Simulation summary

Within DFT (PBE), Na2In3Sn3 [Pmmm] is found to have an average volume per atom of 26.6 Å³/atom. Within DFT (PBE), TaNbC2 [P-6m2] is found to have an average volume per atom of 13.2 Å³/atom. Within MACE-MPA-0+D3(BJ) (machine-learned potential), Ga2PSb [Pmc21] is found to have an average volume per atom of 24.2 Å³/atom. Sc2AlN3 [Immm] was studied in DFT (PBEsol), where its average volume per atom equals 10.3 Å³/atom. TlGaTe2 [I4/mcm] was studied in SevenNet-l3i5 (machine-learned potential), where its average volume per atom equals 32.4 Å³/atom. Experiment gives it a volume of 30.48 Å³/atom (diffraction). Sn3Ge5 [Cm] was studied in SCAN, where its average volume per atom equals 27.4 Å³/atom. YH2F [P6/mmm] was studied in r2SCAN meta-GGA, where its average volume per atom equals 13.9 Å³/atom. half-Heusler ZrCoBi was studied in r2SCAN meta-GGA, where its average volume per atom equals 19.7 Å³/atom. Within DFT (PBE), zinc-blende GeC [F-43m] is found to have an average volume per atom of 12.3 Å³/atom. Within r2SCAN meta-GGA, ZnTe [F-43m] is found to have an average volume per atom of 28.6 Å³/atom. In the lab, it shows a volume of 28.22 Å³/atom (diffraction). TiNbCN [P4/mmm] was studied in DFT (PBE), where its average volume per atom equals 10.5 Å³/atom. Ge3Sn5 [Cm] was studied in DFT (PBEsol), where its average volume per atom equals 30.1 Å³/atom. Within vdW-DF2, rhombohedral MoS2 is found to have an average volume per atom of 20.2 Å³/atom. As measured, MoS2 (R3m) has a volume of 17.61 Å³/atom (diffraction). Within DFT (PBEsol), SnO2 [P3121] is found to have an average volume per atom of 16.5 Å³/atom. As measured, SnO2 (P42/mnm) has a volume of 11.91 Å³/atom (diffraction). Within DFT (PBEsol), TiTa2VO8 [P2/m] is found to have an average volume per atom of 11.0 Å³/atom. Within DFT (PBEsol), Re2SbS2 [P21/m] is found to have an average volume per atom of 18.0 Å³/atom.